Simulation summary

According to r²SCAN, AgHgBiF6 [P3] has a polycrystalline shear modulus in the Voigt-Reuss-Hill approximation of 23.81 GPa, a Young's modulus E in the Hill approximation of 66.08 GPa, a c11 of 136.2 GPa, a c12 of 84.87 GPa and a c13 of 79.35 GPa.
According to PET-OMat-S (machine-learned potential), Ba2TiMnO6 [Fm-3m] (remark: not the ground state) has a lowest zone-centre optic mode frequency (negative when imaginary) of -122.1 cm-1.
When Nb2Se3 (P21/m) is measured, the density is 7.012 g/cm³ (Mo2S3 type, X-ray density, X-ray diffraction) and b = 3.435, c = 9.237 Å (monoclinic, Mo2S3 type, 300 K, powder X-ray diffraction, on the paper's own axes). At the GGA-PBEsol level, Nb2Se3 [P21/m] shows a calculated density of 7.199 g/cm^3, a ⟨dNN⟩ of 2.564 Å, a length of lattice vector b of 3.375 Å, a lattice constant c of 9.114 Å, a conventional-cell β of 103.6 ° and a mean bond length between the Nb site and its 6 nearest neighbours of 2.639 Å.
At the r2SCAN+D3(BJ) level, NbO [Pm-3m] (at 5 GPa) shows a N(E) within ~0.2 eV of EF of 0.331 states/eV per atom.
According to HSE, HfPtPd2 [I4/mmm, #139] has a volume of 16.0 Å^3/atom.
According to r²SCAN, Sr4AsSbBr2 [P2/m, #10] has a mean bond length at the Sr site for 6-fold coordination of 3.283 Å.
At the r2SCAN+SOC level, CSi7 [Cm, #8] shows a N(E) within ~0.2 eV of EF of 0.032 states/eV per atom.
According to MEAM (force field), MnFe2Co [I4/mmm, #139] has a polycrystalline shear modulus in the Voigt-Reuss-Hill approximation of 60.02 GPa, a Young's modulus E in the Hill approximation of 162.3 GPa, a c11 of 214.5 GPa, a c12 of 166.3 GPa, a c13 of 159.3 GPa and a c33 of 254.6 GPa.